Simulation summary

## Fe₃La [Cmcm]
DFT (r2SCAN) results
crystal density: 7.03 g/cm3
energy relative to the most stable decomposition products: 224 meV per atom
cohesive energy (E_coh): 4.26 eV atom⁻¹
density of states at the Fermi energy: 0.68 per eV per atom

## AuLi₃O [Pm3̄m]
r²SCAN+rVV10 results
calculated band-gap energy: 1.23 eV

## Au₅Cu₁₇Tl₂ [I4/mmm]
DFT (r2SCAN) results
cell volume per atom: 14.5 Å³ per atom

## ordered Hf₂.₂₅Ti₀.₇₅Os₂Pd₂ [C2/m]
DFT (r2SCAN) results
crystal density: 14.89 g/cm3
cohesive energy (E_coh): 6.79 eV atom⁻¹
density of states at the Fermi energy: 0.309 per eV per atom

## Li2Sn2Te3 [P-3m1]
a fit to the RPA's screening (on r²SCAN's bands) results
reciprocal screening length: 1.11 Å⁻¹

## BaB₂O₄ (BBO) [R3̄], (011̄5) surface
r²SCAN+rVV10 results
valence band maximum below the vacuum level: 5.58 eV

## X2-lutetium oxyorthosilicate [C2/c]
r²SCAN+rVV10 results
total magnetic moment per atom: 0.00 μ_B/atom

## α-gallium oxyhydroxide
hybrid DFT (HSE06) results
calculated band-gap energy: 5.46 eV
measured: GaO(OH) (Pnma): band gap 4.9 eV (nanostructure, UV-vis absorption)

## CaO2 [Pa-3]
DFT (r2SCAN) results
shear modulus G: 18 GPa
modulus of elasticity in tension: 52 GPa

## BiSbO₄ (bismuth antimonate) [Pnna]
hybrid DFT (HSE06) results
calculated band-gap energy: 4.22 eV

## CuGeSiO5 [Pnnm]
r²SCAN+U+rVV10 results
cell volume per atom: 11.4 Å³ per atom

## O₆PtV₂ [C2/c]
r²SCAN+U results
total magnetic moment per atom: 0.00 μ_B/atom

## Au₆In₃Li₇Mg₃Na₂Sn₃ [P3m1]
r²SCAN+rVV10 results
shear modulus G: 27 GPa
modulus of elasticity in tension: 70 GPa

## Li₂N₆Zr₅ [R3̄m]
DFT (r2SCAN) results
shear modulus G: 142 GPa
modulus of elasticity in tension: 344 GPa

## ordered Sc₂Se₂.₅S₀.₅ [C2/m]
DFT (r2SCAN) results
formation energy from the elements: -1.92 eV atom⁻¹

## BPd₃ (112̄0) [P6₃22]
DFT (r2SCAN) results
remark: on (11−20), next to Pd
r²SCAN barrier height Eb for dissociative chemisorption of gaseous CO₂: 1.83 eV
kinetic barrier to dissociation of surface-bound CO₂ with the r2SCAN meta-GGA: 2.05 eV
energy of the CO₂ dissociation transition state with the r2SCAN functional: 1.83 eV
dissociative chemisorption energy of CO₂ with fragments on neighbouring sites at the r²SCAN level: 0.74 eV

## GdSn22SbO48 [Cmm2]
r²SCAN, with PBEsol's ε∞ results
static k value: 12.4

## Si(CN2)2 [I4122]
DFT (r2SCAN) results
cell volume per atom: 38.5 Å³ per atom

## inverse spinel nickel aluminate [Imma], V_O (q = 0) center
r²SCAN+U results
change in net magnetic moment per vacancy: 0.00 μB

## NdPtSn (112̄1) [P6̄2m]
RPBE results
energy of carbon adsorption with the revised Perdew–Burke–Ernzerhof (RPBE) functional: 3.43 eV
RPBE-calculated adsorption energy E_ads for CH₃: 0.72 eV
E_ads(C) − E_ads(CH₃) (RPBE): 2.70 eV

## Ba2SrLaRu2Ta2O12 [P42/nnm]
DFT (r2SCAN) results
formation energy from the elements: -2.80 eV atom⁻¹

## CaI₄In₂ [Pnma]
DFT (r2SCAN) results
formation energy from the elements: -1.10 eV atom⁻¹

## Al₄GeNiO₉ [Cc]
r²SCAN+U results
largest local moment: 1.66 μB
net magnetization: 0.00 T
energy of the lowest non-ferromagnetic order relative to the ferromagnetic state: -1 meV per magnetic atom

## pyrite-type GeN₂ [Pa3̄]
DFT (r2SCAN) results
clamped-ion permittivity ε∞ computed with the r2SCAN functional: 6.70